Calculated properties

K2Rb2SeTe [R3m]; DFT-LDA; volume per atom: 41 Å³/atom
V [Pm-3n]; PET-MAD-S 1.6 (machine-learned potential); volume per atom: 14 Å³/atom; vs expt.: V (Im-3m): volume = 13.94 Å³/atom (diffraction)
WRh2Al3 [P4/mmm]; r2SCAN meta-GGA; volume per atom: 14 Å³/atom
Sn2GeSi5 [R3m]; rev-vdW-DF2; volume per atom: 24 Å³/atom
Mo3S5Se [P3m1]; r2SCAN+D3(BJ); volume per atom: 18 Å³/atom
SrCaAu2Sb2 [Cm]; DFT (PBEsol); volume per atom: 27 Å³/atom
KLaIn2I5Cl [P1]; DFT-LDA; volume per atom: 41 Å³/atom
Ga2B2As3Sb [R3m]; MACE-MPA-0 (machine-learned potential); volume per atom: 20 Å³/atom
Sn3GeSe8 [C2]; DFT (PBEsol); volume per atom: 30 Å³/atom
W2C [I4/mcm]; HSE12s; volume per atom: 12 Å³/atom
TiVSeTe3 [P3m1]; r2SCAN+rVV10; volume per atom: 26 Å³/atom
Sr3MgN [Pm-3m]; optB88-vdW; volume per atom: 31 Å³/atom
MoPbO4 [P213]; PET-OMAD-S (machine-learned potential); volume per atom: 16 Å³/atom; vs expt.: MoPbO4 (I41/a): volume = 14.90 Å³/atom (diffraction)
TiSe2 [R-3m]; r2SCAN+rVV10; volume per atom: 23 Å³/atom; vs expt.: TiSe2 (P-3m1): volume = 21.60 Å³/atom (diffraction)
NbRhPb [F-43m]; HSE06 hybrid DFT; volume per atom: 20 Å³/atom
GaAl4As4Sb [Imm2]; DFT (PBEsol); volume per atom: 24 Å³/atom
Nb5Ag [Cmmm], -3% uniaxial strain along [100]; HSE06 hybrid DFT; volume per atom: 18 Å³/atom
NaIn2Br3 [Immm]; BLYP; volume per atom: 37 Å³/atom
Cs3RbLi2P2 [Pm], ε_[100] = +3%, uniaxial; rev-vdW-DF2; volume per atom: 35 Å³/atom
Al2LaZn3 [P6/mmm]; r2SCAN-L; volume per atom: 19 Å³/atom
ordered Mg0.5Cd0.5O [R-3m], (0001)-plane biaxial strain: +2%; HSE06 hybrid DFT; volume per atom: 12 Å³/atom
MgCdHgSe3 [Cm]; DFT-LDA; volume per atom: 27 Å³/atom
HgZn3S2Se2 [P3m1]; DFT (PBEsol); volume per atom: 22 Å³/atom
Al4PAs2Sb [P-42m], +1.2% uniaxial strain along [110]; r2SCAN meta-GGA; volume per atom: 24 Å³/atom
NaCuHgSnSe4 [I-4]; HISS; volume per atom: 27 Å³/atom
Cd2ZnSe3 [I-4m2], under an applied pressure of 6 GPa; PET-OMat-S+D3(BJ) (machine-learned potential); volume per atom: 24 Å³/atom
FePt2Ni [P4/mmm]; DFT (PBEsol); volume per atom: 13 Å³/atom
YVSe4 [I4_1/a]; PET-OMAD-S (machine-learned potential); volume per atom: 24 Å³/atom
Zr2Cu3 [P4/nmm]; MACE-MPA-0 (machine-learned potential); volume per atom: 16 Å³/atom
Zr2InS4 [P2/m]; r2SCAN meta-GGA; volume per atom: 26 Å³/atom
ZrMoZn4 [F-43m], (111)-plane biaxial strain: +1%; HSEsol; volume per atom: 15 Å³/atom
Ti3Mo2 [R-3m], (0001)-plane biaxial strain: -1%; EAM (force field); volume per atom: 17 Å³/atom